First-principles data

Formula & Symmetry & Method & Result & measured \\
\hline
Ag2CO3 & P21/m & an optimally tuned hybrid (PBE-based, with a spin-orbit correction) & calculated excess of the least direct gap over the band gap, by the optimally tuned hybrid 0.80 eV & - \\
ScSiTe3 & R-3 & HSE06 hybrid DFT & calculated least direct gap 1.77 eV & - \\
double perovskite Gd$_2$O$_6$TiZn & - & r2SCAN meta-GGA & mass that the first step takes up as Si 2.7 % & - \\
lutetium sesquioxide & P$\bar{4}$m2, tetragonal & r2SCAN meta-GGA & volume 14.6 Å³/atom & Lu2O3 (I213): volume 13.94 Å³/atom (diffraction) \\
CaF$_6$Rh & R$\bar{3}$, rhombohedral & HSE06 hybrid DFT & calculated band gap 2.23 eV & - \\
TaP & P63/mmc & r2SCAN meta-GGA & net moment 0.00 μB/atom & - \\
Zr3Te4Cl4 & P3m1 & r²SCAN+D4 & exfoliation energy 10.4 meV/Å² & - \\
Co$_2$Cs$_5$O$_7$ & Cmce, orthorhombic & r²SCAN+U & energy of formation -1.31 eV/atom & - \\
HgSbTe$_3$Tl & R$\bar{3}$m, rhombohedral & r²SCAN+rVV10 & bulk modulus 36 GPa & - \\
H$_3$NY$_2$ & P$\bar{3}$m1, trigonal & r²SCANh & net moment 0.00 μB/atom & - \\
CsS$_2$Sb & C2/c, monoclinic & DFT (PBE) & volume 38.6 Å³/atom & CsS2Sb (P21/c): volume 32.64 Å³/atom (diffraction) \\
Ni$_3$O$_4$ & Cmmm, orthorhombic & r²SCAN+U & largest atomic moment 1.66 μB; magnetisation 0.00 T; lead of parallel spins over the best other order -105.4 meV per magnetic atom & - \\
NpSI & Pmmn & r²SCAN+rVV10 & volume 36.2 Å³/atom & - \\
AuMn$_2$Ni$_2$Sn$_2$ & P$\bar{4}$m2, tetragonal & r2SCAN meta-GGA & density 9.26 g/cm³; energy above competing phases 83 meV/atom; cohesive energy 3.86 eV/atom; states at Fermi level 0.48 per eV per atom & - \\
NiFeP2S6 & C2 & r²SCAN+rVV10 & energy of formation -0.42 eV/atom & - \\
BiIMnTe$_2$ & R3m, rhombohedral & r²SCAN+rVV10 & volume 32.7 Å³/atom & - \\